vdW-DF2 gives Pb2HfTiO6 in P4/mmm (remark: doubtful) a me* of 0.79 m_e.
PBEsol predicts that Sc2In3GaN6 in Cm has a V/N of 11.7 Å³/atom.
PBEsol gives BeHgZnTe3 in Cm a V/N of 27.7 Å³/atom.
PBEsol predicts that NiAgIn in P63/mmc has a formation energy per atom of 0.17 eV per atom.
PBE predicts that Ni4In3Al3 in P2/m (uniaxial [100] strain of +2.4%) has a DOS within ~0.2 eV of EF of 0.307 states/eV per atom and a uniaxial normal stress (compression negative) of 3.924 GPa.
PET-OMAD-S (machine-learned potential) gives TiWSi4 in F222 (-0.8% biaxial strain in the (001) plane) an energy relative to the unstrained structure of 1.693 meV per atom and an average in-plane stress (σxx + σyy)/2 (tensile > 0) of -2.643 GPa.
PW91 gives Ga5AlAs6 in P3m1 (under biaxial strain of +2.4% in the (0001) plane) a calculated lowest direct bandgap of 0.246 eV.
PBEsol predicts that ZrMoP2 in Imm2 (uniaxial [001] strain of +0.5%) has a V/N of 16.0 Å³/atom.
PBEsol gives Sc6GaN7 in Immm (under biaxial strain of +1% in the (100) plane) a V/N of 11.1 Å³/atom.
PBE predicts that ZrTiSe4 in P-3m1 has a calculated bandgap energy of 0.00 eV.
PBEsol predicts that SnGe6Si in Cm (under biaxial strain of +3% in the (001) plane) has a cell length a of 15.55 Å, a b-axis lattice constant of 4.184 Å, a lattice parameter c of 6.985 Å, a ρ_calc of 4.871 g/cm³, an average nearest-neighbor distance ⟨dNN⟩ of 2.483 Å and a shortest Sn nearest-neighbour distance of 2.569 Å.
HSE06@PBE gives monoclinic HfO2 in P21/c (uniaxial [100] strain of -1.5%) a calculated bandgap energy of 5.81 eV. Experimentally, unstrained HfO2 (monoclinic, P21/c) has a band gap of 5.8 eV.
PBE gives Hf2ZrTiO8 in C222 (under biaxial strain of +2.4% in the (001) plane) (remark: doubtful) a me* of 1.01 m_e.
r2SCAN predicts that a two-dimensional structure of CoCl2 (strained +3.6% along both in-plane axes) has a maximum site-projected spin moment of 2.626 μB, an energy relative to the unstrained structure of 16.60 meV per atom and an average in-plane stress σ2D (+ tensile, − compressive) of 1.899 N/m.
PBEsol predicts that alpha-NiS in P63/mmc (+1.2% biaxial strain in the (11-20) plane) has a V/N of 12.9 Å³/atom. Measurements on unstrained NiS (P63/mmc) find a volume of 13.60 Å³/atom (diffraction).
mBJ gives cubic CsPbF3 in Pm-3m a calculated bandgap energy of 3.97 eV.